DFT results

| crystal | space group | case | functional | remark | result | expt. |
|---|---|---|---|---|---|---|
| NbWS₄ | #187 | - | TPSS | doubtful | density of states within about 0.4 eV of the Fermi energy 0.356 states/eV per atom | - |
| CdI2-type ferrous bromide | #164 | - | r²SCAN+rVV10 | - | density of states within about 0.4 eV of the Fermi energy 0.713 states/eV per atom; spin polarization around the Fermi energy -100 %; largest local magnetic moment (spin contribution) 3.577 Bohr magnetons | ordered moment = 3.9 μB (for Fe) |
| CoNi₃Si₈ | #221 | neutral silicon on the nickel site (Si_Ni), 24-atom cell | PW91 | - | density of states within about 0.4 eV of the Fermi energy 0.279 states/eV per atom | - |
| Pd₅NiTe₆ | #164 | substitutional bismuth impurity at the tellurium site (Bi_Te) (site 2 of 3), 16.7% Bi | SCAN | - | density of states within about 0.4 eV of the Fermi energy 0.519 states/eV per atom | - |
| Be₂YTaSi₂ | #164 | neutral beryllium self-interstitial (Beᵢ), 24-atom cell | DFT-PBE | - | density of states within about 0.4 eV of the Fermi energy 0.261 states/eV per atom | - |
| SrAl₂Si₂ | #164 | substitutional indium impurity at the silicon site (In_Si), 1 in 12 | PBEsol+D3(BJ) | - | density of states within about 0.4 eV of the Fermi energy 0.218 states/eV per atom | - |
| Sn₂S₂SeTe | #156 | substitutional bismuth impurity at the tellurium site (Bi_Te), under -2% of biaxial strain in the (0001) plane (on the ordered crystal's own axes), 1 in 4 | DFT (LDA) | - | density of states within about 0.4 eV of the Fermi energy 0.276 states/eV per atom | - |
| BaPt5 | P6/mmm | Zn substituting for Pt (6-fold site), 3.33% Zn | vdW-DF | doubtful: the average over energy may be far from the value at the Fermi level itself, and can even change the other way | density of states within about 0.4 eV of the Fermi energy 0.712 states/eV per atom | - |
| Pd₂Pt₂Si₃Ge | #6 | - | DFT (LDA) | - | density of states within about 0.4 eV of the Fermi energy 0.262 states/eV per atom; mixing energy relative to PdPtGe₂ and PdPtSi₂ in the Pmc21 structure -0.339 meV atom⁻¹ | - |
| HfTiZrNbO₈ | #3 | - | DFT-r2SCAN | - | density of states within about 0.4 eV of the Fermi energy 0.242 states/eV per atom; spin polarization around the Fermi energy 77.20 %; largest local magnetic moment (spin contribution) 0.551 Bohr magnetons | - |
| rock salt silicon carbide | #225 | substitutional aluminum impurity at the silicon site (Al_Si), 6.25% Al | DFT-PBE | doubtful | density of states within about 0.4 eV of the Fermi energy 0.164 states/eV per atom | - |
| ordered W₀.₇₅Mo₀.₂₅N | #156 | neutral vacancy on the molybdenum sublattice (V_Mo), 32-atom cell | WC | - | density of states within about 0.4 eV of the Fermi energy 0.580 states/eV per atom | - |
| Ti₃HfCN₃ | #160 | neutral titanium on the hafnium site (Ti_Hf), 32-atom cell | DFT-PBE | - | density of states within about 0.4 eV of the Fermi energy 0.372 states/eV per atom | - |
| LaAc3 | Pm-3m | - | DFT-PBEsol | - | density of states within about 0.4 eV of the Fermi energy 1.643 states/eV per atom; maximum zone-centre vibrational frequency of the computational cell 89.15 cm^-1; ΔH_mix from the Fm3̄m end members Ac and La 9.106 meV atom⁻¹ | - |
| ScZrCo4 | F-43m | neutral Co vacancy, 24-atom cell | DFT-PBEsol | - | density of states within about 0.4 eV of the Fermi energy 1.232 states/eV per atom | - |
| Zr₂CN | #123 | substitutional hafnium impurity at the zirconium site (Hf_Zr) (next to 2 C and 4 N), 1 in 16 | DFT-PBE | - | density of states within about 0.4 eV of the Fermi energy 0.234 states/eV per atom | - |
| Si₄C₃Ge | #6 | substitutional boron impurity at the silicon site (B_Si) (next to 4 C), 1 in 16 | DFT-r2SCAN | - | density of states within about 0.4 eV of the Fermi energy 0.062 states/eV per atom | - |
| Si₆CGe₅ | #8 | substitutional tin impurity at the silicon site (Sn_Si) (site 3 of 6), 1 in 18 | DFT (LDA) | - | density of states within about 0.4 eV of the Fermi energy 0.103 states/eV per atom | - |
| NbMoSe₂S₂ | #187 | substitutional bismuth impurity at the sulfur site (Bi_S), 12.5% Bi | PBE+D3(BJ) | - | density of states within about 0.4 eV of the Fermi energy 0.503 states/eV per atom | - |
| SrCaRu₂O₆ | #121 | - | rVV10 | - | density of states within about 0.4 eV of the Fermi energy 0.483 states/eV per atom; spin polarization around the Fermi energy -33.29 %; largest local magnetic moment (spin contribution) 1.313 Bohr magnetons | - |
| zirconium trichloride (ZrCl₃) | #193 | - | DFT (LDA) | doubtful | density of states within about 0.4 eV of the Fermi energy 0.287 states/eV per atom | - |
| elemental silver (Ag) | - | neutral monovacancy (V_Ag), 27-atom cell | DFT-PBE | doubtful: the k-mesh, or the interpolation on it, may be too coarse | density of states within about 0.4 eV of the Fermi energy 0.333 states/eV per atom | - |
| W₂MoS₈O | #65 | - | DFT-PBEsol | - | density of states within about 0.4 eV of the Fermi energy 0.532 states/eV per atom | - |
| TiTaO₄ | #51 | - | DFT-PBEsol | doubtful | density of states within about 0.4 eV of the Fermi energy 0.340 states/eV per atom | - |